Simulation summary

gallium(II) sulfide (GaS) (R3̄m, #166), ultrathin sheet, N = 4 layers; DFT (LDA); conduction band minimum below the vacuum level 4.1 eV
Fe₄Ni (C2/m, #12); DFT-PBEsol; formation energy 0.0 eV per atom
Ca₃Ga₈ (C2/m, #12), lead atom occupying a gallium lattice site (Pb_Ga) (site 2 of 4), 1 in every 24 substituted; DFT (LDA); mean density of states in a window of roughly ±0.4 eV centred on EF 0.324 states/eV per atom
germanium diiodide (GeI₂) (R3̄m, #166); rev-vdW-DF2; cell volume per atom 36 A^3/atom; vs observed: GeI2 (P-6m2): volume = 32.94 Å³/atom (diffraction)